* KNaLiAg₃P₂ (R3m, rhombohedral), at the lattice parameters of KNaLiAu₃P₂: SOGGA11-X calculated smallest direct gap 2.718 eV, median energy of the optical transitions 5.279 eV
* C₂N₂S₃ (Pnma, orthorhombic), external pressure of 8 GPa: evGW0@r2SCAN calculated smallest direct gap 4.244 eV
* MgAl₁₀O₁₆ (R3m, rhombohedral), uniaxially strained by +1.6% along [11̄00], zero transverse strain: hybrid DFT (HSE06) calculated smallest direct gap 6.552 eV, energy relative to the unstrained cell 2.745 meV/atom, uniaxial stress, positive in tension 6.376 GPa
* Pb₂CuInO₃S (P4/nmm, tetragonal): vdW-DF-cx calculated smallest direct gap 0.595 eV
* Pb₃Hg₂S₄Te (Imm2, orthorhombic), at the lattice parameters of Cd₃Hg₂S₄Te: hybrid DFT (HSE06) calculated smallest direct gap 1.141 eV
* In3GaPAs3 (Cm), +2% biaxial strain in the (001) plane, other dimensions held: hybrid DFT (HSE06) calculated smallest direct gap 0.369 eV
* Li₂MgBr₄ (Cmmm, orthorhombic), +0.8% axial strain in the [010] direction: DFT (LDA) calculated smallest direct gap 4.470 eV
* α-nitrogen (N), -3.6% axial strain in the [110] direction: DD-RSH-CAM calculated smallest direct gap 14.99 eV [observed: N2 (Pa-3): optical gap = 8.5 eV (film, 6 K, VUV absorption)]
* ZnPb₄Se₅ (R3̄m, rhombohedral): hybrid DFT (HSE06) calculated smallest direct gap 0.654 eV
* Ca2AlBiO6 (Fm-3m): SCAN0 calculated smallest direct gap 3.502 eV
* Na9NTe3 (Pm-3m): hybrid DFT (HSE06) calculated smallest direct gap 1.586 eV
* ScInO₃ (Pmn2₁, orthorhombic): evGW@r2SCAN calculated smallest direct gap 4.288 eV
* SrIn₂SnO₆ (R3̄, rhombohedral): DFT (LDA) calculated smallest direct gap 2.342 eV
* TlCuCdS2 (P2/c): GW (G0W0 from r2SCAN) calculated smallest direct gap 2.478 eV
* Ba₆SnO₈ (Fm3̄m, cubic): TASK calculated smallest direct gap 3.462 eV
* C₆H₆N₂O₅ (P2₁/c, monoclinic), external pressure of 2 GPa: HSE06+D3 calculated smallest direct gap 4.216 eV
* BaSrLaTaO6 (Cm), +3% uniaxial strain along [001], other dimensions held: hybrid DFT (HSE06) calculated smallest direct gap 5.248 eV, energy relative to the unstrained cell 9.417 meV/atom, uniaxial stress, positive in tension 6.539 GPa
* Zn₆S₃Se₂Te (R3m, rhombohedral): PBEsol+D3(BJ) calculated smallest direct gap 0.418 eV
* YInOS₂ (P4/nmm, tetragonal): DFT (r2SCAN) calculated smallest direct gap 1.607 eV
* C₆H₄FNO (P2₁, monoclinic): HSE06+D3 calculated smallest direct gap 2.595 eV
* H₂Pb₂O₃ (P3̄m1, trigonal): hybrid DFT (HSE06) calculated smallest direct gap 2.024 eV
* C₃H₉ClSi (P2₁/m, monoclinic), (100) biaxial strain, ε_∥ = +3%, ε_⊥ = 0: HSE06+D3 calculated smallest direct gap 7.134 eV, energy relative to the unstrained cell 0.393 meV/atom, mean in-plane stress, positive in tension 0.435 GPa
* C₉H₄Cl₃IO (P1̄, triclinic), external pressure of 1.5 GPa: HSE06+D3(BJ) calculated smallest direct gap 4.331 eV, hole mass (harmonic mean over directions) 2.181 m_e
* wurtzite zinc(II) selenide (P6₃mc, hexagonal), +1.5% axial strain in the [112̄0] direction: r2SCANh calculated smallest direct gap 2.392 eV [observed: unstrained ZnSe (wurtzite, P63mc): band gap = 2.8 eV (300 K, direct)]